Calculated properties

We ran r2SCAN on rhombohedral SrZnNBr in R-3m, rhombohedral (remark: without LO-TO splitting) and found that its maximum zone-center phonon frequency (no LO-TO splitting) is 463 cm⁻¹.

We ran rVV10 on tetragonal Lu2PdAg in P4/mmm, tetragonal and found that its electronic DOS in a window of about ±0.2 eV centered on the Fermi energy is 0.678 states/eV per atom and its Fermi-surface average of v_F is 5.714 10⁵ m/s.

When Mg2TiSnO6 in R3 is calculated with r2SCAN, the reciprocal of the direction-averaged inverse hole effective mass is 1.685 m_0 and the maximum zone-centre phonon frequency ω_max of the modelled cell is 684.8 cm⁻¹.

We ran PBEsol on rhombohedral HfZrRh2As2 in R3m, rhombohedral and found that its Debye temperature derived from elastic moduli is 325.3 K.

When monoclinic Mg2Cd2Se3Te in Pm, monoclinic is calculated with SCAN, the reciprocal of the direction-averaged inverse hole effective mass is 0.354 m_0.

When Cs2LiBiCl6 in Fm-3m is calculated with GW (G0W0@HSE06), the computed bandgap energy is 5.95 eV.

We ran r²SCAN+D4 on trigonal CsZnBiF6 in P312, trigonal and found that its mean atomic volume is 20.7 Å³/atom.

When BaRh in P63/mmc is calculated with HSE06, the computed bandgap energy is 0.00 eV.

We ran r²SCAN+rVV10 on tetragonal Ta3W2Ru in P4/mmm, tetragonal and found that its mean atomic volume is 16.3 Å³/atom.

We ran Stillinger-Weber (force field) on Hg3Zn2Te5 in I-4m2 (-2.4% uniaxial strain along [001]) and found that its lowest optical phonon frequency at Γ (imaginary shown as negative) is 28.66 cm⁻¹.

When monoclinic KNaTeBr4Cl2 in C2, monoclinic is calculated with HSE06 (remark: doubtful: it includes the strain energy of another functional's geometry), the KNaTeBr6–KNaTeCl6 mixing energy (P312 endmembers as reference) is 0.252 meV per atom.

When tetragonal TiNbO4 in I-4m2, tetragonal (uniaxial ε_[001] = +2%, ε_⊥ = 0) is calculated with PBEsol, the electronic DOS in a window of about ±0.2 eV centered on the Fermi energy is 0.632 states/eV per atom, the spin polarization near E_F is 64.07 %, the maximum site-projected spin moment is 0.369 μB, the strain energy E_s is 2.209 meV per atom and the applied uniaxial stress (σ > 0 for tension) is 2.984 GPa.

We ran SevenNet-0 (machine-learned potential) on orthorhombic Ti3Pb in Cmcm, orthorhombic (remark: doubtful) and found that its mean atomic volume is 18.8 Å³/atom.

We ran LC-ωPBE on SnSb2Te4 in R-3m and found that its computed direct band gap is 3.521 eV.

When KAuH2 in R-3m is calculated with PBEsol, the static dielectric constant κ is 5.5.

We ran HISS on RuPtCuAl3 in I4/mmm and found that its electronic DOS in a window of about ±0.4 eV centered on the Fermi energy is 0.171 states/eV per atom.

We ran PBEsol on rhombohedral BiCu2Sn4 in R-3m, rhombohedral (remark: without LO-TO splitting) and found that its maximum zone-center phonon frequency (no LO-TO splitting) is 161 cm⁻¹.

We ran PBEsol on tetragonal SiO2 (silica) in I4/m, tetragonal (remark: without LO-TO splitting) and found that its maximum zone-center phonon frequency (no LO-TO splitting) is 957 cm⁻¹. As measured, SiO2 (rutile (stishovite), P42/mnm) has a highest zone-centre phonon of 967 cm⁻¹ (Raman scattering).

When orthorhombic WRuCoNi in Pmmm, orthorhombic ((001) in-plane biaxial strain of +3%) is calculated with PBEsol, the lowest optical phonon frequency at Γ (imaginary shown as negative) is 72.48 cm⁻¹.

When α-silver gallium oxide (2.5 GPa) is calculated with HSE06, the computed bandgap energy is 2.09 eV. In the lab, AgGaO2 (α, delafossite, R-3m) at ambient pressure shows a band gap of 2.38 eV.

We ran r²SCAN+SOC on tetragonal PdAg3 in I4/mmm, tetragonal (remark: doubtful) and found that its Fermi-surface average of v_F is 10.97 10⁵ m/s.

When monoclinic Ir4Mg4AlB in C2/m, monoclinic is calculated with r2SCAN, the electronic DOS in a window of about ±0.2 eV centered on the Fermi energy is 0.320 states/eV per atom.

We ran HSE06 on orthorhombic Hg3ZnSe2Te2 in Amm2, orthorhombic and found that its E_f is -0.38 eV/atom.

When tialite (aluminum titanate) (uniaxial strain ∥ [001]: +1%) is calculated with HISS, the computed direct band gap is 5.823 eV.